Simulation summary

## Mg2PdZn (P4/mmm), -0.5% uniaxial strain along [001]
revPBE results
wavenumber of the lowest-lying optical phonon at the Brillouin zone centre (negative if imaginary): 82.50 cm⁻¹

## tetragonal tungstic oxide (P4/nmm, #129), uniaxial [001] strain of +2.25%
PW91 results
wavenumber of the lowest-lying optical phonon at the Brillouin zone centre (negative if imaginary): -152.7 cm⁻¹

## HfO2 (I41/amd), on the lattice of TiO2
SevenNet-0 (machine-learned potential) results
wavenumber of the lowest-lying optical phonon at the Brillouin zone centre (negative if imaginary): -119.8 cm⁻¹

## Li3 Ta1 Te4 (Pm-3m, #221)
PET-OMat-S (machine-learned potential) results
wavenumber of the lowest-lying optical phonon at the Brillouin zone centre (negative if imaginary): -43.16 cm⁻¹

## hexagonal WSi2 (P6222), +1% biaxial strain in the (11-20) plane
PET-MAD-S 1.6 (machine-learned potential) results
wavenumber of the lowest-lying optical phonon at the Brillouin zone centre (negative if imaginary): 147.9 cm⁻¹

## ordered Sn0.125Ge0.125Si0.75 (R3m, #160), biaxial ε_∥ = +1.2%, (0001) plane
DFT (PBE) results
wavenumber of the lowest-lying optical phonon at the Brillouin zone centre (negative if imaginary): 89.90 cm⁻¹

## Al2 N1 P1 (R3m, #160), biaxial ε_∥ = +1.2%, (0001) plane
DFT (PBEsol) results
wavenumber of the lowest-lying optical phonon at the Brillouin zone centre (negative if imaginary): 148.4 cm⁻¹

## Mg3As2 (P-3m1), on the lattice of Mg3Sb2
PBE+D3 results
wavenumber of the lowest-lying optical phonon at the Brillouin zone centre (negative if imaginary): -65.04 cm⁻¹

## 2H-molybdenum ditelluride (P6_3/mmc, #194)
rVV10 results
wavenumber of the lowest-lying optical phonon at the Brillouin zone centre (negative if imaginary): 23.45 cm⁻¹

## Ni2 Pt1 Sn1 (Fm-3m, #225)
SevenNet-l3i5 (machine-learned potential) results
wavenumber of the lowest-lying optical phonon at the Brillouin zone centre (negative if imaginary): 108.3 cm⁻¹

## magnesia, uniaxial [111] strain of +3%
DFT (PBEsol) results
wavenumber of the lowest-lying optical phonon at the Brillouin zone centre (negative if imaginary): 371.1 cm⁻¹
average ε_∞: 3.197
directionally averaged long-wavelength refractive index: 1.788
double refraction (n_e − n_o): 0.016
lab value: unstrained MgO (Fm-3m): refractive index 1.7366 (at 589 nm, isotropic); unstrained MgO (NaCl type, Fm-3m): electronic permittivity 2.95 (infrared reflectivity oscillator fit)

## wurtzite InN (P63mc), +1.5% shear strain between [11-20] and [0001]
GFN1-xTB (tight binding) results
wavenumber of the lowest-lying optical phonon at the Brillouin zone centre (negative if imaginary): 67.72 cm⁻¹

## I2 Na1 Tl1 (P4/mmm, #123), with the lattice vectors of TlInI2
RPBE results
wavenumber of the lowest-lying optical phonon at the Brillouin zone centre (negative if imaginary): -66.69 cm⁻¹

## As1 Br1 Na4 (I4/mmm, #139), biaxial ε_∥ = -1%, (001) plane
PET-OMAD-S (machine-learned potential) results
wavenumber of the lowest-lying optical phonon at the Brillouin zone centre (negative if imaginary): 31.91 cm⁻¹

## ordered Ga0.25Al0.75As (Amm2, #38)
DFT (PBEsol) results
wavenumber of the lowest-lying optical phonon at the Brillouin zone centre (negative if imaginary): 62.07 cm⁻¹

## Ca2Sc2CAs2 (P-6m2), +2.4% uniaxial strain along [0001]
PET-MAD-S 1.6 (machine-learned potential) results
wavenumber of the lowest-lying optical phonon at the Brillouin zone centre (negative if imaginary): 70.20 cm⁻¹

## As3 Cd2 Rb5 (I4/mmm, #139)
PET-OMat-S (machine-learned potential) results
wavenumber of the lowest-lying optical phonon at the Brillouin zone centre (negative if imaginary): 32.44 cm⁻¹

## zinc-blende GeC (F-43m), +2.4% uniaxial strain along [111]
DFT (PBE) results
wavenumber of the lowest-lying optical phonon at the Brillouin zone centre (negative if imaginary): 613.4 cm⁻¹
average ε_∞: 8.302
directionally averaged long-wavelength refractive index: 2.881
double refraction (n_e − n_o): 0.083

## akimotoite (magnesium metasilicate)
rigid-ion Morse (force field) results
wavenumber of the lowest-lying optical phonon at the Brillouin zone centre (negative if imaginary): 194.9 cm⁻¹

## Fe2 Ni1 Pt1 (R-3m, #166)
EAM (force field) results
wavenumber of the lowest-lying optical phonon at the Brillouin zone centre (negative if imaginary): 55.69 cm⁻¹

## tantalum phosphide (P-6m2, #187)
vdW-DF-C09 results
wavenumber of the lowest-lying optical phonon at the Brillouin zone centre (negative if imaginary): 343.8 cm⁻¹

## Hf2SnGeO8 (Immm)
DFT (PBEsol) results
wavenumber of the lowest-lying optical phonon at the Brillouin zone centre (negative if imaginary): 48.90 cm⁻¹
average ε_∞: 4.608
directionally averaged long-wavelength refractive index: 2.147

## tetragonal PbTiO3 (P4mm), -3.6% biaxial strain in the (001) plane, other dimensions held
DFT (PBEsol) results
wavenumber of the lowest-lying optical phonon at the Brillouin zone centre (negative if imaginary): 112.0 cm⁻¹
average ε_∞: 7.462
directionally averaged long-wavelength refractive index: 2.732
double refraction (n_e − n_o): -0.142
lab value: unstrained PbTiO3 (P4mm): electronic permittivity 7 (300 K), refractive index 2.668 (ceramic, at 633 nm, 300 K, ellipsometry)

## Ba1 Br1 N1 Sr1 (R3m, #160)
DFT (PBEsol) results
wavenumber of the lowest-lying optical phonon at the Brillouin zone centre (negative if imaginary): 68.35 cm⁻¹
average ε_∞: 5.544
directionally averaged long-wavelength refractive index: 2.354